Calculated properties

1. ZrTi$_3$(0001) surface (P6$_3$/mmc), film 7.0 angstroms in thickness: DFT (PBEsol) work function 4.43 eV
2. carbon (C) (R-3m), 2D slab, 1-layer slab: rev-vdW-DF2 (remark: doubtful) work function 4.39 eV; vs experimental value: C (graphene monolayer, P63/mmc): work function = 4.4 eV (monolayer, UPS)
3. fcc gold(110) surface, film 13.3 angstroms in thickness: PBE+D3(BJ) work function 4.97 eV; vs experimental value: work function = 5.37 eV (fcc, (110) face)
4. Ti$_2$CN(11-20) surface (R-3m), film 6.0 angstroms in thickness: DFT (r2SCAN) work function 3.61 eV
5. TiGeSi(110) surface (F222), film 6.4 angstroms in thickness: RPBE work function 4.53 eV
6. FeSb2 (Pnnm), (010) surface, 9.6 Å film: DFT (PBE) (remark: doubtful) work function 4.62 eV
7. Cu3Sn (P63/mmc), (0001) surface, 8.6 Å film: PBEsol+D3 work function 4.53 eV
8. SrHg(110) surface (Pm-3m), film 14.2 angstroms in thickness: RPBE work function 1.03 eV
9. rock salt indium nitride(001) surface, film 4.7 angstroms in thickness: DFT (PBE) (remark: doubtful) work function 4.27 eV
10. CuNi$_2$I$_6$ (C2/m), 2D slab, 2-layer-thick film: HSEsol (remark: not the ground state; doubtful: this k-mesh is coarse for a metal) work function 6.00 eV
11. L21 LaCu$_2$In(110) surface, film 4.8 angstroms in thickness: PBE+D4 work function 2.75 eV
12. VFeSb (F-43m), (110) surface, 10.1 Å film: DFT (PBEsol) (remark: doubtful) work function 4.33 eV
13. LiAg, (110) thin film, approx. thickness 11 Å, Y instead of the outermost Li: DFT (PBE) work function 2.98 eV
14. Pd$_2$GaSb(100) surface (Pmn2$_1$), film 7.5 angstroms in thickness: DFT (PBEsol) work function 4.63 eV
15. ScHf$_3$(0001) surface (P6$_3$/mmc), film 10.1 angstroms in thickness: DFT (PBE) work function 4.18 eV
16. WC-type niobium nitride(11-20) surface (P-6m2), film 5.9 angstroms in thickness: DFT-LDA work function 4.29 eV; vs experimental value: NbN (phase not stated): work function = 3.92 eV
17. InGaO2 (P3m1), sheet, 3 layers: DFT-LDA (remark: doubtful) work function 4.74 eV
18. LaNi$_2$P$_2$(100) surface (I4/mmm), film 8.0 angstroms in thickness: DFT-LDA work function 4.15 eV
19. Zr$_2$CN(110) surface (P4/mmm), film 9.2 angstroms in thickness: DFT (PBEsol) work function 3.05 eV
20. MoAl$_{12}$(001) surface (Im-3), film 11.3 angstroms in thickness: rev-vdW-DF2 work function 4.20 eV
21. Co6Pd (C2/m), (100) surface, 11.7 Å film: PW91 work function 4.05 eV
22. NbVCO (R3m), (11-20) surface, 9.1 Å film: r2SCAN+rVV10 work function 3.78 eV
23. tetragonal Ba122(101) surface, film 11.3 angstroms in thickness: DFT (r2SCAN) (remark: doubtful) work function 4.12 eV; vs experimental value: BaFe2As2 (122-type iron arsenide, I4/mmm): work function = 1.8 eV ((001) face, photoemission spectroscopy)
24. Nb$_2$VN$_3$(100) surface (Pmn2$_1$), film 7.3 angstroms in thickness: DFT (PBE) work function 4.01 eV